Computed values

Ca4YScS6 in C2/m, #12 | r²SCAN+SOC | E_f -2.4 eV/atom
Ti3C2Ge in P63/mmc, -1.6% biaxial strain in the (0001) plane | HISS+SOC | computed bandgap energy 0.0 eV [measured: unstrained Ti3C2Ge (MAX phase, P63/mmc): band gap 0 eV (a metal, no gap)]
SrCu2Se2 in I4/mmm, #139 | DFT-r2SCAN | E_f -1.0 eV/atom
Nb2MoO8 in P1, #1, +2.4% equibiaxial strain in (001) | MN12-SX | computed direct band gap 4.347 eV
KLiZnTe2 in P3m1, #156 | LAK | average volume per atom 31 Å³/atom
CuAl in P4/mmm | rVV10+SOC | electronic density of states near the Fermi level (within about 0.2 eV) 0.283 states/eV per atom | Fermi velocity averaged over the Fermi surface 10.07 10⁵ m/s
CuAu-type AgInS2 | DFT-PBEsol | average volume per atom 24 Å³/atom [measured: AgInS2 (R-3m): volume 19.76 Å³/atom (diffraction)]
K2AcScSe4 in P2/m, #10 | DSH | computed direct band gap 3.428 eV
CdMg2S2Se in R3m, #160 | DFT-HSE06 | computed bandgap energy 2.6 eV
ZrTiFe2 in P4/mmm | rSCAN (remark: doubtful) | Fermi velocity averaged over the Fermi surface 3.193 10⁵ m/s
Mg2LaHgP3 in P63/mmc, #194, under uniaxial strain of +2.4% in the [11-20] direction | DFT (LDA) | average volume per atom 24 Å³/atom
Mg3Zn2Se5 in C2/m | DFT-HSE06 | computed direct band gap 1.449 eV
La6Te4SO in C2/m, #12 | DFT-HSE06 | electronic density of states near the Fermi level (within about 0.4 eV) 0.448 states/eV per atom
Ti3TaC in Pm-3m, #221 | vdW-DF-cx | E_f -0.3 eV/atom
ordered Sc0.5In0.5N in P-3m1, #164 | DFT-PBEsol (remark: doubtful) | average ε_∞ 10.22 | orientationally averaged refractive index in the long-wavelength limit 3.197
ScGaAl2N4 in Pmm2, #25, +2% equibiaxial strain in (001) | DD-RSH-CAM | computed direct band gap 4.601 eV
V6AgNi in Pm-3 | DFT-PBEsol (remark: doubtful) | total EPC strength λ 1.486 | electron MFP at room temperature 0.737 nm
SbSAt in P21/m | HSE03 | average volume per atom 38 Å³/atom
HfSnPtSe3S3 in P1, #1 | BEEF-vdW (remark: doubtful) | conduction-band effective mass 0.97 m_e
Y2AsN in P4/mmm, #123 | PET-OMat-S (machine-learned potential) | softest optical mode frequency at q = 0 (negative if unstable) -190.6 cm-1
Mn2GeSe4 in Cmmm, #65 | MACE-MPA-0 (machine-learned potential) (remark: not the ground state) | modulus of rigidity (Hill average) 28.81 GPa | Young's modulus (Voigt–Reuss–Hill average) 72.37 GPa | isotropic Poisson ratio (VRH) 0.256 | speed of sound (longitudinal, polycrystalline) 4.001 km s⁻¹ | isotropic aggregate V_S 2.291 km s⁻¹ | θ_D^el 272.3 K
NbVP in P-62m | MACE-MPA-0 (machine-learned potential) | modulus of rigidity (Hill average) 120.8 GPa | Young's modulus (Voigt–Reuss–Hill average) 312.8 GPa | C11 402.2 GPa | C12 155.9 GPa | C13 203.5 GPa | C33 356.4 GPa
WAs2 in C2/m, #12, -0.5% equibiaxial strain in (001) | DFT-HSE06 | average volume per atom 17 Å³/atom
NbAu5 in Cmmm | optB86b-vdW | average volume per atom 18 Å³/atom
Ba2GaNbO6 in Fm-3m, -3% biaxial strain in the (111) plane | TASK | computed direct band gap 4.211 eV
MoCl3 in R-3c | DFT-r2SCAN (remark: not the ground state; doubtful: two programs disagree under PBEsol) | total magnetic moment per atom 0.8 μB/atom
SrAl2O4 in C2, -0.75% biaxial strain in the (010) plane | rigid-ion Morse (force field) | average volume per atom 13 Å³/atom [measured: unstrained SrAl2O4 (P21): volume 13.71 Å³/atom (diffraction)]
Sr3Lu4O9 in R32 | DFT-PBEsol | E_f -3.3 eV/atom
Ti4ZnInC2 in P-6m2, #187 | DFT-PBEsol | room-temperature resistivity 28 μΩ-cm
Ag2CdSnSSe3 in Cm, #8 | OFR2 | average volume per atom 26 Å³/atom
Ca2CdTeO6 in Fm-3m, #225 | DFT-PBEsol | conduction-band effective mass 0.25 m_e
FrZnI3 in P63/mmc, #194 | optB88-vdW | average volume per atom 40 Å³/atom